Calculated properties

| Formula | Symmetry | Case | Theory | Remark | Result | measured |
|---|---|---|---|---|---|---|
| zinc-blende FeN | F-43m, #216 | - | DFT-r2SCAN | - | V/N 9.2 Å3/atom | volume = 9.99 Å³/atom (diffraction) |
| rock-salt GeSe | Fm-3m | - | DFT-PBEsol | - | Hill-averaged shear modulus G<sub>H</sub> 50.16 GPa; Young's modulus (Voigt–Reuss–Hill average) 120.7 GPa; single-crystal elastic constant C11 190.2 GPa; single-crystal elastic constant C12 6.46 GPa; single-crystal elastic constant C44 32.63 GPa | - |
| Ta8Nb2C5 | C2/m | +4.5% uniaxial strain along [100] | DFT-PBEsol | - | lattice constant a 19.73 angstrom; lattice parameter b 3.107 angstrom; cell parameter along the c axis 7.062 angstrom; density ρ 13.49 g cm⁻³; average nearest-neighbor distance ⟨d<sub>NN</sub>⟩ 2.180 angstrom; shortest Ta–neighbor distance in the first coordination shell 2.177 angstrom | - |
| rhombohedral Y<sub>3</sub>AlO<sub>6</sub> | R3, #146 | - | DFT-PBEsol | - | Hill-averaged shear modulus G<sub>H</sub> 70.46 GPa; Young's modulus (Voigt–Reuss–Hill average) 183.3 GPa; single-crystal elastic constant C11 295.1 GPa; single-crystal elastic constant C12 147.8 GPa; single-crystal elastic constant C13 95.39 GPa | - |
| rhombohedral ordered Ba<sub>0.5</sub>Sr<sub>0.5</sub>O | R-3m, #166 | -2.4% biaxial strain in the (11-20) plane | DFT-PBEsol | - | cell parameter along the c axis 18.07 angstrom; density ρ 5.814 g cm⁻³; average nearest-neighbor distance ⟨d<sub>NN</sub>⟩ 2.568 angstrom; shortest Ba–neighbor distance in the first coordination shell 2.667 angstrom; maximum first-shell bond length around barium 2.710 angstrom; (11-20) out-of-plane strain 1.932 % | - |
| tetragonal Ba<sub>3</sub>Au<sub>2</sub>O<sub>6</sub> | I4/mmm, #139 | - | MACE-MPA-0 (machine-learned potential) | - | bulk modulus 80 GPa | - |
| trigonal In<sub>2</sub>GaSb<sub>3</sub> | P3m1, #156 | - | DFT-r2SCAN | doubtful | density of states within about 0.2 eV of the Fermi energy 0.021 states/eV per atom | - |
| SnSiGe2O8 | P2/m | +3.38% shear strain between [001] and [010] | DFT-PBE | - | hole eff. mass (directional harmonic avg.) 1.483 m_e; E<sub>strain</sub> 4.469 meV per atom; shear stress component 4.241 GPa | - |
| monoclinic Ag<sub>2</sub>CuSn | P2<sub>1</sub>/m, #11 | - | DFT-PBE | - | density of states within about 0.2 eV of the Fermi energy 0.246 states/eV per atom | - |
| trigonal HfTi<sub>2</sub>N<sub>3</sub> | P-3m1, #164 | - | SevenNet-l3i5 (machine-learned potential) | without LO-TO splitting | highest optical phonon frequency at Γ 543 1/cm | - |
| monoclinic In<sub>2</sub>Ga<sub>3</sub>AlP<sub>6</sub> | Cm, #8 | - | DFT-PBEsol | - | E<sub>f</sub> -0.35 eV atom⁻¹ | - |
| cubic ordered In<sub>0.75</sub>Ga<sub>0.25</sub>P | P-43m, #215 | - | PBE+D3(BJ) | - | E<sub>f</sub> -0.25 eV atom⁻¹ | - |
| trigonal ordered Ge<sub>0.875</sub>Sn<sub>0.125</sub> | P3m1, #156 | +3% biaxial strain in the (0001) plane, other dimensions held | SevenNet-l3i5 (machine-learned potential) | - | E<sub>strain</sub> 15.88 meV per atom; mean in-plane stress (negative in compression) 3.164 GPa | - |
| hexagonal Nb<sub>4</sub>As<sub>2</sub>O | P-6m2, #187 | - | DFT-PBEsol | - | density of states within about 0.2 eV of the Fermi energy 0.355 states/eV per atom | - |
| tetragonal Ba<sub>2</sub>SrCaTi<sub>4</sub>O<sub>12</sub> | I4/mmm, #139 | -1% biaxial strain in the (110) plane | r2SCAN+rVV10 | - | calculated band gap 2.24 eV | - |
| cubic TaFe<sub>3</sub> | Fm-3m, #225 | - | MACE-MPA-0 (machine-learned potential) | - | V/N 13.0 Å3/atom | - |